Calculated properties

Bi2Ca2Sr2S [I4/mmm, #139] was studied in BEEF-vdW, where its computed band-gap energy equals 0.79 eV. Within hybrid DFT (HSE06), a (001)-oriented surface of ordered LiTe0.5S1.5 [P2_1/c, #14] (7.7 Å film) is found to have a computed band-gap energy of 2.04 eV. In the lab, bulk LiTe0.5S1.5 (P21/c) shows an optical gap of 1.95 eV (at an unstated temperature, from the optical absorption spectrum). Within DFT-PBEsol, a film with its surfaces parallel to the (100) planes of NiRb3O2 (about 9 Å thick, with Na for the outermost Rb) is found to have a computed band-gap energy of 0.00 eV. Cd2NaCsSb2 [P-3m1, #164] was studied in r2SCAN+D3(BJ)-ATM (remark: doubtful: the gap is so narrow that the bands may be crossed or inverted), where its computed band-gap energy equals 0.05 eV. The (110) surface of FeIr2Ni8 [C2/m] (6.8 Å film) was studied in HISS, where its computed band-gap energy equals 0.00 eV. Within B3PW91, CdHgTe2 [Fdd2] is found to have a computed band-gap energy of 0.98 eV. Within HISS, the (010) surface of CaZr5N6 [C2/m] (4.9 Å film) is found to have a computed band-gap energy of 0.00 eV. HgZnO2 [I-42d] was studied in PBEsol+D3(BJ), where its computed band-gap energy equals 0.00 eV. A (001)-oriented surface of CoGeTe [Pbca, #61] (5.5 Å film) was studied in hybrid DFT (HSE06), where its computed band-gap energy equals 0.60 eV. When bulk CoGeTe (orthorhombic, Pbca) is measured, the band gap is 0.6 eV (approximate). Within hybrid DFT (HSE06), Cs2Ge3Te5 [C2/m, #12] is found to have a computed band-gap energy of 0.23 eV. Al2K2Se3S [P1, #1] was studied in hybrid DFT (HSE06), where its computed band-gap energy equals 3.90 eV. Within GAM, a (11-20)-oriented surface of Zn5SSe3Te [R3m, #160] (8.0 Å film) is found to have a computed band-gap energy of 1.89 eV. Within DFT (r2SCAN), the (010) surface of In2AlF6 [C2/m] (10.8 Å film) is found to have a computed band-gap energy of 0.00 eV. Within HISS+SOC, AlZn2BaGe [I4mm, #107] is found to have a computed band-gap energy of 0.00 eV. Within hybrid DFT (HSE06), a (11-20)-oriented surface of Zn4HgS3Te2 [R3m, #160] (6.1 Å film) is found to have a computed band-gap energy of 2.57 eV. A sheet of TiSnSe4 [C2/m] (4 layers) was studied in HSE06+D3(BJ), where its computed band-gap energy equals 0.00 eV. A (10-10)-oriented surface of CoRu3 [P6_3/mmc, #194] (9.1 Å film) was studied in DFT-PBEsol, where its computed band-gap energy equals 0.00 eV. Within HSE06@PBE, a freestanding sheet of SnPbTe2 [Amm2, #38] (2 layers) is found to have a computed band-gap energy of 0.86 eV. A (100)-oriented surface of ordered Mg0.4Zn0.6S [I-4m2, #119] (5.8 Å film) was studied in DFT-PBEsol, where its computed band-gap energy equals 2.21 eV. GaRuNi3Y4 [Cm, #8] was studied in hybrid DFT (HSE06), where its computed band-gap energy equals 0.00 eV. Within r2SCAN+D3(BJ), VZr3Te8 [R-3m, #166] is found to have a computed band-gap energy of 0.00 eV. Within PBEsol+D3(BJ), a (100)-oriented surface of ordered Ga0.4Al0.6P [C2, #5] (8.6 Å film) is found to have a computed band-gap energy of 0.54 eV. Ru4Y3Sb [C2/m, #12] was studied in WC, where its computed band-gap energy equals 0.00 eV. A (110)-oriented surface of Pt8Fe [I4/mmm, #139] (11.7 Å film) was studied in DFT-PBEsol, where its computed band-gap energy equals 0.00 eV.